Simulation summary

| compound | symmetry | system | theory | remark | maximum local spin moment [μ_B] | experimental value |
|---|---|---|---|---|---|---|
| TaInNi₂O₆ | R3, rhombohedral | - | r²SCAN+rVV10 | - | 1.643 | - |
| CaNi2P2O8 | R-3 | - | LDA | - | 1.532 | - |
| MnTlLi₂Br₆ | P-1, triclinic | (100) facet, 20.8-Å-thick slab | HSEsol | - | 4.059 | - |
| InAsO₄ (indium(III) arsenate) | I4₁/amd, tetragonal | neutral Va_In center, supercell of 36 atoms | mTASK | - | 0.741 | - |
| CrCl2I | Cmcm | - | optPBE-vdW | not the ground state | 2.919 | - |
| Cu₂NiMn | I-4m2, tetragonal | (100) facet, 5.4-Å-thick slab | r²SCAN+rVV10 | - | 4.222 | - |
| MoCoGe | - | (001) film, about 14 Å thick (on the ordered crystal's own axes), with Ta for the outermost Mo | PBEsol | doubtful | 0.298 | - |
| Ba2PrSbO6 | R-3 | - | HSE06 | - | 1.883 | - |
| Gd₃SbO₃ | C2/m, monoclinic | Ba_Gd center (site 2 of 3), 8.33% Ba substitution | HSE06 | not the ground state | 6.930 | - |
| PbSb2O6-type manganese(II) antimonate | - | - | r²SCAN+rVV10 | - | 4.470 | MnSb2O6 (P321): ordered moment 4.12 μB (for Mn, 6 K, neutron powder diffraction) |
| WZrMn₂O₈ | Cmmm, orthorhombic | (010) facet, 7.0-Å-thick slab | PBEsol | not the ground state | 3.298 | - |
| IrRbCsClBr₅ | Imm2, orthorhombic | - | HSE12 | - | 0.770 | - |